DFT results

orthorhombic YPdGe2 (Cmcm, No. 63) by r²SCAN -> shear modulus 24.9 GPa, Young's modulus 69 GPa
Ca2RhH5 (P4/nmm) by evGW0 from PBE -> least direct gap by evGW0 1.44 eV
monoclinic PtRh2O4 (Pm, No. 6) by r²SCAN -> density 9.96 g/cm³, energy above competing phases 92 meV/atom, cohesive energy 4.72 eV/atom, states at Fermi level 0.31 per eV per atom
orthorhombic NiTeO3 (Pnma, No. 62) by r2SCAN+U -> density 6.63 g/cm³, energy above competing phases 44 meV/atom
MgB2H2 (P-3m1) by GGA-PBE -> shear modulus 102 GPa, Young's modulus 240 GPa
CsAuS3 (P21/c) by GGA-PBEsol -> calculated band gap 1.47 eV
hexagonal Mn3Co3Ge2S (P-62m, No. 189) by GGA-PBE -> volume 12.3 Å³/atom
orthorhombic BaRuO3 (Cmcm, No. 63) by r2SCAN+rVV10 -> spin polarisation of a current along its best direction 0.0 %, largest altermagnetic splitting 0.00 eV, mean altermagnetic splitting 0.000 eV, lead of the best altermagnetic order over the best other -49.6 meV per magnetic atom
orthorhombic RbSi3As3 (Cmc21, No. 36), non-spin-polarized by r²SCAN -> calculated least direct gap 1.22 eV
Ba2As (Pnma) by r2SCAN+rVV10 -> largest atomic moment 0.17 μB, magnetisation 0.10 T, size of the spin polarisation at Fermi level 48 %, lead of parallel spins over the best other order 57 meV per magnetic atom
SiO2 (R-3) by r²SCAN -> net magnetic moment 0.00 μB/atom
monoclinic Sr(IO3)2 (C2/c, No. 15) by r²SCAN -> density 4.60 g/cm³, energy above competing phases 39 meV/atom, cohesive energy 3.47 eV/atom; vs lab value: Sr(IO3)2 (P-1): density = 5.045 g/cm³ (288 K)
tetragonal NaMg2TlBi2 (P4mm, No. 99) by HSE -> calculated least direct gap 1.14 eV
Gd2AuGe6 (C2/m) by r²SCAN -> formation energy -0.49 eV/atom
hexagonal Na2MgSi (P63/mmc, No. 194) by GGA-PBE -> density 1.71 g/cm³, cohesive energy 2.10 eV/atom
rhombohedral ScAl3O6 (R32, No. 155) by r²SCAN -> net magnetic moment 0.00 μB/atom
orthorhombic Tl2CuF4 (Cmce, No. 64) by r²SCAN -> volume 16.9 Å³/atom
tetragonal KZn4As3 (P4/mmm, No. 123) by r2SCAN+rVV10 -> shear modulus 20 GPa, Young's modulus 51 GPa
LiTlCl2 (I4/mcm) by r²SCAN -> volume 24.1 Å³/atom
orthorhombic Cr2VMoO8 (Imm2, No. 44) by r2SCAN+U -> net magnetic moment 0.58 μB/atom
silicane (SiH) (P-3m1, No. 164) by r²SCAN -> formation energy 0.04 eV/atom
orthorhombic Li2FeSiO4 (Pmn21, No. 31) by r2SCAN+U -> volume 10.3 Å³/atom; vs lab value: volume = 10.44 Å³/atom (diffraction)
trigonal Ta2NbB4S2 (P3m1, No. 156) by r2SCAN+rVV10 -> net magnetic moment 0.00 μB/atom
cubic Rb2NaBiF6 (Fm-3m, No. 225) by HSE -> volume 18.7 Å³/atom; vs lab value: volume = 18.24 Å³/atom (diffraction)
tetragonal Sc2ZrGe2 (P4/mbm, No. 127) by r²SCAN -> density 5.44 g/cm³, energy above competing phases 117 meV/atom, cohesive energy 5.10 eV/atom, states at Fermi level 0.67 per eV per atom
monoclinic CuScMo2O8 (C2/m, No. 12) by HSE -> calculated band gap 3.46 eV
tetragonal La2AcS4 (I-42d, No. 122) by r²SCAN -> volume 24.9 Å³/atom
orthorhombic NaMnO2 (Pnnm, No. 58) by r2SCAN+U+rVV10 -> net magnetic moment 0.00 μB/atom
monoclinic Na2Li3B5O10 (P21/c, No. 14) by HSE -> calculated band gap 7.09 eV
Pb3HgBr6 (P21/m) by r2SCAN+rVV10 -> energy above competing phases 38 meV/atom
tetragonal RbCo2F7 (P4/mbm, No. 127) by r²SCAN -> density 3.91 g/cm³, energy above competing phases 30 meV/atom, cohesive energy 3.99 eV/atom
tetragonal RbZn4GaAs4 (I-4m2, No. 119) by HSE -> calculated band gap 0.48 eV